{"formula": "HgK2Cl4", "sg": "C2/m", "case": "(001) facet, 13.8 Å thick film", "xc": "HSEsol", "theoretical energy gap [eV]": 4.01}
{"formula": "ZnMgCa2N", "sg": "P4/mmm", "xc": "DFT-PBEsol", "enthalpy of formation [eV per atom]": -0.48}
{"formula": "TiHfPb2O6", "sg": "P-1", "case": "Se dopant on an O site (SeO) (site 6 of 6), 1 out of 24", "xc": "DFT-HSE06", "length of lattice vector a [Å]": 3.881, "lattice constant b [Å]": 9.218, "c lattice constant [Å]": 9.949, "average nearest-neighbor distance at the 2-coordinate dopant site [Å]": 2.667, "change in average atomic volume [%]": 6.478}
{"formula": "RhSmO3", "sg": "Pnma", "xc": "DFT-PBEsol", "length of lattice vector a [Å]": 5.715, "lattice constant b [Å]": 7.659, "c lattice constant [Å]": 5.318, "density [g cm⁻³]": 8.597, "nearest-neighbor distance averaged over all atoms [Å]": 2.080, "shortest nearest-neighbor distance [Å]": 2.019, "measured": "a = 5.757, b = 7.708, c = 5.323 Å (294 K, diffraction, on the paper's own axes)"}
{"formula": "TaSi2", "sg": "P3212", "xc": "DFT (LDA)", "DOS near EF (about ±0.4 eV) [states/eV per atom]": 0.300}
{"formula": "MgBaS2", "sg": "Pnma", "case": "(100) facet, 3.6 Å thick film", "xc": "DFT-HSE06", "theoretical minimum direct energy gap [eV]": 3.275}
{"formula": "Al3B2P4As", "sg": "Cm", "case": "In dopant on an Al site (InAl) (next to 1 As and 3 P), 1 out of 21", "xc": "DFT-r2SCAN", "length of lattice vector a [Å]": 12.23, "lattice constant b [Å]": 3.593, "c lattice constant [Å]": 8.940, "average nearest-neighbor distance at the 4-coordinate dopant site [Å]": 2.498, "change in average atomic volume [%]": 0.598}
{"formula": "IrPt8", "sg": "I4/mmm", "case": "(110) surface, 5.9 Å film", "xc": "DFT-r2SCAN", "nearest-neighbor distance averaged over all atoms [Å]": 2.713, "slab thickness d between the centres of the outermost atoms [Å]": 3.794, "shortest nearest-neighbor distance [Å]": 2.704}